DFT results

With MACE-MPA-0 (machine-learned potential), we obtain for NbMo in No. 166 an atomic volume of 17.2 Å3/atom.
Calculations on ZrTi2TaSi8 in No. 25 with r2SCAN yield an atomic volume of 15.0 Å3/atom.
Calculations on TiS3 in P21/m (-1.5% biaxial strain in the (001) plane) with GFN1-xTB (tight binding) yield an atomic volume of 15.9 Å3/atom. Experiment gives unstrained TiS3 (P21/m) a volume of 18.12 Å³/atom (293 K, diffraction).
Calculations on ordered Bi2S1.5Te1.5 in No. 160 (-1% uniaxial deformation along [1-100]) with PET-MAD-S 1.6+D3(BJ) (machine-learned potential) yield an atomic volume of 29.9 Å3/atom.
With PBEsol, we obtain for TiGeSi in No. 22 (+1.5% uniaxial deformation along [100]) an atomic volume of 14.8 Å3/atom.
Calculations on ordered Cd0.5Hg0.5S0.875Se0.125 in No. 6 with PBEsol yield an atomic volume of 25.6 Å3/atom.
With PET-OMat-S (machine-learned potential), we obtain for Mg2CoRhNi4C2 in No. 139 an atomic volume of 11.4 Å3/atom.
With PBE, we obtain for rhombohedral BaTiO3 in No. 160 ((0001)-plane biaxial strain: +1%) an atomic volume of 13.8 Å3/atom. Measurements on unstrained BaTiO3 (R3m) find a volume of 12.84 Å³/atom (diffraction).
Calculations on La4Zr3O12 in R-3 with MACE-MPA-0 (machine-learned potential) yield an atomic volume of 14.1 Å3/atom.
Calculations on ordered Ge0.5Si0.5O2 in No. 186 with r2SCAN yield an atomic volume of 18.7 Å3/atom.
With PBE, we obtain for C11b Cr2Al in No. 139 an atomic volume of 12.6 Å3/atom.
With r²SCAN+rVV10, we obtain for La2GeBr2 in No. 166 an atomic volume of 33.5 Å3/atom.
With PBE, we obtain for CdIn2Se4 in No. 121 (at 1.5 GPa) an atomic volume of 28.6 Å3/atom.
With optB88-vdW, we obtain for ordered Ge0.25Si0.75 in No. 11 an atomic volume of 21.6 Å3/atom.
Calculations on BiSbO4 in No. 14 ((001)-plane biaxial strain: -1.5%) with SevenNet-l3i5+D3(BJ) (machine-learned potential) yield an atomic volume of 14.7 Å3/atom. When unstrained BiSbO4 (C2/c) is measured, the volume is 12.86 Å³/atom (293 K, diffraction).
With PW91, we obtain for ordered ZnTe0.75S0.25 in No. 1 an atomic volume of 27.6 Å3/atom.
With PBE, we obtain for Zr3WMo2N6 in No. 156 (at 5 GPa) an atomic volume of 11.1 Å3/atom.
Calculations on ordered Sn0.4Ge0.6Te in No. 8 with PET-MAD-S 1.6 (machine-learned potential) yield an atomic volume of 30.0 Å3/atom.
With PBEsol, we obtain for Ba3Ti2O7 in No. 42 an atomic volume of 14.0 Å3/atom.
With PBE+D3(BJ), we obtain for ordered Sb2Se0.5Te2.5 in No. 1 ((010)-plane biaxial strain: +1%) (remark: doubtful: it relaxed to a cell whose proportions differ from the given one's by over 8%) an atomic volume of 30.9 Å3/atom.
Calculations on MnFe3Ni4 in No. 10 ((001)-plane biaxial strain: -1.5%) with PBEsol yield an atomic volume of 10.5 Å3/atom.
Calculations on ordered Ge0.5Sn0.5PbC in No. 156 with PBE yield an atomic volume of 22.9 Å3/atom.
Calculations on YW6P4Cl4 in No. 2 (-2.4% uniaxial deformation along [010]) with PBE yield an atomic volume of 18.5 Å3/atom.
With PBEsol, we obtain for ordered NiGe0.25Si0.75 in No. 11 an atomic volume of 12.1 Å3/atom.
Calculations on C15 CeMg2 in No. 227 with MACE-MPA-0 (machine-learned potential) yield an atomic volume of 27.3 Å3/atom.
With PET-OMat-S (machine-learned potential), we obtain for B2 NiAl in Pm-3m (+1% uniaxial strain along [110]) an atomic volume of 12.1 Å3/atom. When unstrained NiAl (Pm-3m) is measured, the volume is 11.96 Å³/atom (diffraction).
Calculations on Sb2S3 in No. 12 with LDA yield an atomic volume of 22.9 Å3/atom. Experimentally, Sb2S3 (Pnma) has a volume of 24.33 Å³/atom (225 K, diffraction).
With vdW-DF-cx, we obtain for MnFeCo in No. 107 (remark: doubtful) an atomic volume of 10.3 Å3/atom.
With PBE+U, we obtain for Ba2CoBiO6 in No. 139 an atomic volume of 14.6 Å3/atom.
Calculations on Co2AgCu in No. 160 ((0001)-plane biaxial strain: +1%) with PBEsol yield an atomic volume of 12.5 Å3/atom.
With PBE, we obtain for Cr2SbBi in No. 187 an atomic volume of 21.8 Å3/atom.
With PBEsol, we obtain for In2GaAlO6 in R3 (+3% biaxial strain in the (0001) plane) an atomic volume of 11.2 Å3/atom.